C6H10Br2HgN2S4 (P-1), at 6 GPa by PET-MAD-S 1.6+D3(BJ) (machine-learned potential) → volume 11.0 Å³ per atom [experiment: C6H10Br2HgN2S4 (P-1) at ambient pressure: volume 14.02 Å³/atom (293 K, diffraction)]